## scandium(III) selenide (Sc2Se3) (Immm)
AM05 results
calculated bandgap: 0.55 eV
experimental value: Sc2Se3 (Fddd): band gap 2.13 eV

## ZnSe (Fm-3m)
HSE06+D3(BJ) results
calculated bandgap: 0.00 eV
experimental value: ZnSe (cubic, F-43m): band gap 2.6 eV

## Sn2AuPt9 (P4/mmm), +3% biaxial strain in the (001) plane, other dimensions held
HSEsol results
calculated bandgap: 0.00 eV

## orthorhombic barium indate
B1WC results
calculated bandgap: 2.09 eV
experimental value: optical gap 2.94 eV (at an unstated temperature, by diffuse reflectance spectroscopy, on a polycrystal)

## sulfur (S) (P21/c), at 3 GPa
r2SCAN+D3(BJ) results
calculated bandgap: 2.03 eV
experimental value: S (orthorhombic, Fddd) at ambient pressure: band gap 2.6 eV

## Zn2BePbTe4 (P3m1)
HSE12 results
calculated bandgap: 1.14 eV

## Mg5Au3 (Cmmm)
r2SCAN meta-GGA results
calculated bandgap: 0.00 eV

## Nb3Si2 (P4/mbm), -0.8% biaxial strain in the (100) plane
LAK results
calculated bandgap: 0.00 eV

## Cs2NaScCl6 double perovskite (Fm-3m), -1% biaxial strain in the (001) plane
HSE06 hybrid DFT results
calculated bandgap: 5.55 eV

## TaHfGe (I4/mmm)
r2SCAN meta-GGA results
calculated bandgap: 0.00 eV

## In2YRbBr6 (R3), on the lattice of RbYIn2Cl6
HSE06 hybrid DFT results
calculated bandgap: 3.57 eV

## Zn2BeSe2Te (P3m1)
r2SCAN meta-GGA results
calculated bandgap: 1.87 eV